Ca3SbN (Pm-3m), -2% uniaxial strain along [110]
functional: PW91
volume: 23 Å3/atom
expt.: unstrained Ca3SbN (Pm-3m): volume = 22.87 Å³/atom (diffraction)

ordered In0.5Al0.5N (I-42d)
functional: PBE
lattice parameter a: 4.745 Å
length of lattice vector c: 9.276 Å
density ρ: 5.401 g cm⁻³
mean nearest-neighbour distance: 1.980 Å

ordered PbS0.5Se0.5 (R-3m), external pressure of 1 GPa
functional: LDA
remark: without LO-TO splitting
highest Γ-point phonon frequency: 197 cm⁻¹

CSi11 (R3)
functional: LDA
volume: 18 Å3/atom

CuFeH4 (Cmmm)
functional: PBEsol
net spin moment: 0.3 μ_B/atom

Ca2BiTaO6 (I4/m)
functional: HSE06@PBE
calculated bandgap: 3.6 eV

NaLiAu2Ge2 (Imm2), +2.4% (100) biaxial strain, out-of-plane dimension fixed
functional: PBEsol
DOS within ~0.2 eV of E_F: 0.268 states/eV per atom
total energy per atom referenced to zero strain: 8.004 meV atom⁻¹
mean in-plane normal stress in the tension-positive convention: 2.865 GPa

YRu3Si2 (P6/mmm), (11-20) plane strained biaxially by -1.5%
functional: PBEsol
out-of-plane strain ε_⊥ for the (11-20) orientation: 1.435 %